[r²SCAN+rVV10] Hf3VS8 in P2/m (remark: doubtful: it includes the strain energy of another functional's geometry): formation energy = -1.64 eV per atom
[r2SCAN meta-GGA] ordered Cd0.2Mg0.8O in I-4m2, +1.6% biaxial strain parallel to (001): electron effective mass m* = 0.40 m_e
[WC] ordered Sn0.5Si0.5C in P6_3mc, -0.5% strain applied along the [0001] axis (remark: doubtful: it includes the strain energy of another functional's geometry): energy difference ΔE with respect to the unstrained lattice = 0.266 meV per atom
[DFT (PBE)] ScAl3O6 in Pm, on the lattice of GaAl3O6: harmonic mean of the directional hole effective masses = 0.834 m_e
[PET-OMat-S (machine-learned potential)] ordered PbHf0.5Zr0.5O3 in P4mm, +1% biaxial strain parallel to (100): energy difference ΔE with respect to the unstrained lattice = 2.046 meV per atom, mean in-plane stress σ∥ (positive = tensile) = 2.151 GPa
[HSE06@PBE] Ba2Nb2O7 in Cmc2_1: computed minimum vertical band gap = 4.550 eV
[r2SCAN meta-GGA] HfTiNb2N4 in P2/m, +1.5% biaxial strain in the (001) plane, other dimensions held: density of electronic states g(E) within roughly 0.2 eV on either side of the Fermi level = 0.409 states/eV per atom, energy difference ΔE with respect to the unstrained lattice = 9.637 meV per atom, mean in-plane stress σ∥ (positive = tensile) = 9.671 GPa
[WC] ordered Ge0.25Si0.75 in P2_1/m, at 4.5 gigapascals (remark: without LO-TO splitting): maximum zone-center phonon frequency (no LO-TO splitting) = 522 cm^-1; vs measured: Ge0.25Si0.75 (diamond-type random alloy, Fd-3m): highest zone-centre phonon = 502 cm⁻¹ (film, 300 K, Raman scattering)
[PET-MAD-S 1.6 (machine-learned potential)] ordered Ga0.5Al0.5P in P3m1, +1.6% strain applied along the [0001] axis: energy difference ΔE with respect to the unstrained lattice = 2.620 meV per atom, uniaxial tensile stress (negative in compression) = 2.592 GPa
[DFT-LDA] TaMoSe4 in P-6m2: density of electronic states g(E) within roughly 0.2 eV on either side of the Fermi level = 0.442 states/eV per atom
[DFT (PBE)] GeSc2Se2Te2, sheet: average distance from each atom to its closest neighbor = 2.745 Å, distance between the outermost atomic planes = 11.12 Å, lattice constant a = 3.983 Å, average Sc-site bond length (6 nearest neighbors) = 2.875 Å
[PET-OMat-S (machine-learned potential)] GdCuGa2 in Cmmm (remark: without LO-TO splitting): maximum zone-center phonon frequency (no LO-TO splitting) = 246 cm^-1